Computed values

At the hybrid DFT (HSE06) level, beta-Ga2O3 in C2/m shows a cell volume per atom of 10.5 Å^3/atom. As measured, it has a volume of 10.44 Å³/atom (273 K, diffraction).
At the r²SCAN+U level, Y16Ni15ThO56 in R-3m, No. 166 shows a density ρ of 5.88 g cm⁻³ and an energy above the lowest-energy combination of other phases of 95 meV atom⁻¹.
According to DFT (r2SCAN), the (210) surface of LaRhGe3 in Pm-3n has an E_surf of 0.93 J m-2.
According to DFT (r2SCAN), FeTeSe in P212121 has a G of 35 GPa and a modulus of elasticity in tension of 86 GPa.
According to DFT (r2SCAN), BiWSbO6 in Pca21 has a magnetization M of 0.00 μB/atom.
At the DFT (r2SCAN) level, BaSr4Ni in C2/c shows an elongation of the equilibrium crystal habit of 1.17, a flatness of the equilibrium crystal shape of 1.01, a Wulff area fraction of the main facet family of 20 %, an average surface energy γ_avg of the Wulff particle of 0.41 J m-2, a formation energy ΔE_f for a 5 nm crystallite of 0.187 eV atom⁻¹ and a particle sphericity from the Wulff construction of 0.94.
According to DFT (r2SCAN), Sc4C3 in I-43d, No. 220 has a magnetization M of 0.00 μB/atom.
At the r²SCAN+rVV10 level, Sc2CI2 in P-3c1, No. 165 shows a magnetization M of 0.00 μB/atom.
At the DFT (r2SCAN) level, L12 Ni3Ge in Pm-3m, No. 221 shows a G of 99 GPa and a modulus of elasticity in tension of 256 GPa.
According to DFT (r2SCAN), the (11-2) surface of Bi8In2RhIrTa4O28 in P1, No. 1 (remark: may be polar) has an E_surf of 0.97 J m-2.
According to DFT (r2SCAN), ZrSn2O6 in Pbcn has a magnetization M of 0.00 μB/atom.
According to r²SCAN+rVV10, Be2GeTe4 in I-4, No. 82 has a computed E_g of 0.07 eV.
According to r²SCAN+rVV10, Mo2N3 in P-3m1 has a density ρ of 8.08 g cm⁻³, an energy above the lowest-energy combination of other phases of 149 meV atom⁻¹, a cohesive energy E_c of 5.70 eV atom⁻¹ and a density of states at the Fermi energy of 0.29 per eV per atom.
According to DFT (r2SCAN), WIr2 in P2_1/m, No. 11 has a density ρ of 21.50 g cm⁻³, an energy above the lowest-energy combination of other phases of 26 meV atom⁻¹, a cohesive energy E_c of 7.75 eV atom⁻¹ and a density of states at the Fermi energy of 0.45 per eV per atom.
At the band alignment in G0W0 (on r²SCAN's bands) level, the (100) surface of Bi2MoO5Cl2 in P2/c, No. 13 shows a G0W0 ionization potential of 9.42 eV and an electron affinity χ at the G_0W_0 level of 5.44 eV.
According to r²SCAN+rVV10, ZnSnF6 in R-3, No. 148 has a heat of formation of -2.73 eV atom⁻¹.